With PBE0 with 20% exact exchange, we obtain for sodium bismuthate(V) (#63) (share: 20) a band gap by PBE0 with 20% exact exchange of 2.12 eV. Experiment gives NaBiO3 (R-3) a band gap of 2.6 eV.